D022 vanadium trialuminide (I4/mmm, no. 139), +1% biaxial strain in the (001) plane / r²SCAN / ε_⊥ (normal to the (001) plane): -0.369 %
Y₂CdHg (P4/mmm, no. 123) / LDA / volume: 24 A^3/atom
cubic boron monophosphide / HSEsol / computed bandgap energy: 1.9 eV [experimental value: band gap = 2.1 eV (zincblende, 300 K)]
InGaP₂ (R3̄m, no. 166) / GGA-PBEsol / formation energy per atom: 0.0 eV/atom
Mg₂ZnO₃ (I4/mmm, no. 139), +0.75% biaxial strain in the (001) plane / GGA-PBE / computed bandgap energy: 2.4 eV
MgZnTe2 (R3m) / PET-OMAD-S (machine-learned potential) / volume: 31 A^3/atom
LiBaF3 (Pm-3m), +1% uniaxial strain along [001] / GGA-PBEsol / theoretical density: 5.376 g/cm³ / mean nearest-neighbor separation: 2.141 Å / minimum first-shell coordination distance d_min of F: 1.972 Å / longest F bond length in the first coordination shell: 1.997 Å / mean lateral strain ε_lat: -0.252 % [experimental value: unstrained LiBaF3 (Pm-3m): density = 5.24 g/cm³ (single crystal)]
B1 zinc telluride / PET-OMat-S (machine-learned potential) / energy difference ΔE with respect to the wurtzite phase: 296.6 meV atom⁻¹
AlB2-type zirconium boride, -1% biaxial strain in the (10-10) plane / r²SCAN / electron-phonon coupling strength λ: 0.124 / electron mean free path λ (300 K): 50.05 nm
C15 Pt2La (Fd-3m) / r²SCAN / volume: 20 A^3/atom [experimental value: volume = 19.43 Å³/atom (diffraction)]
BeAl2Rh3 (P-3m1) / LDA / formation energy per atom: -1.0 eV/atom
SnSiO₄ (I4₁md, no. 109) / r²SCAN (remark: doubtful: it includes the strain energy of another functional's geometry) / formation energy per atom: -2.3 eV/atom